Calculated properties

Measurements on Ti2Pd (I4/mmm) find a volume of 16.00 Å³/atom (diffraction). According to HSE03, MoSi2-type Ti2Pd (I4/mmm) has a volume of 15.9 Å³/atom.

According to SevenNet-0 (machine-learned potential), Ba2CdSbO6 (Fm-3m) has a volume of 15.5 Å³/atom.

At the MACE-MPA-0 (machine-learned potential) level, RbKH2I4 (I222, orthorhombic) shows a volume of 38.0 Å³/atom.

According to r2SCAN-L, Sc4InSiC2 (P-6m2) has a volume of 17.4 Å³/atom.